Calculated properties

When stannite Cu2GeS4Zn (I-42m) is calculated with PBEsol, the volume is 18 Å³/atom.
When trigonal As2CaMg2 (P-3m1) is calculated with PBEsol, the hole mass (harmonic mean over directions) is 0.230 m_e, the shear modulus (Hill average) is 38.02 GPa, the Young's modulus (Hill average) is 92.18 GPa, the elastic constant C11 is 107.6 GPa and the elastic constant C12 is 35.72 GPa.
We ran r2SCAN on CuPt-ordered InGaP2 (R3m) and found that its elastic Debye temperature is 361.6 K.
When CuAlCl2Br2 (Cm) (-1% uniaxial strain along [010]) is calculated with PBE+D3(BJ), the lattice constant a is 12.06 Å, the lattice constant b is 3.540 Å, the lattice constant c is 6.569 Å, the density is 3.846 g/cm³, the mean distance to the nearest neighbour is 2.400 Å and the shortest distance from Cl to its first shell of neighbours is 2.274 Å.
We ran PBEsol on tetragonal Al2NiRu (P4/mmm) ([100], [001] shear strain component = +4.5%) and found that its mean distance to the nearest neighbour is 2.492 Å, its shortest distance from Ru to its first shell of neighbours is 2.511 Å and its longest distance from Ru to its first shell of neighbours is 2.972 Å.
When tetragonal Ba3In2O6 (I4/mmm) (uniaxially strained by +2.4% along [001]) is calculated with HSE06, the calculated smallest direct gap is 2.966 eV.
We ran PET-MAD-S 1.6 (machine-learned potential) on K3NaS2O8 (P-3m1) (at 2.5 GPa) and found that its volume is 14 Å³/atom. In the lab, K3NaS2O8 (P-3m1) at ambient pressure shows a volume of 14.59 Å³/atom (diffraction).
We ran LDA on tetragonal AsB3P2 (I-4m2) (uniaxially strained by -1% along [100]) (remark: doubtful) and found that its mean electron mass is 0.33 m_e.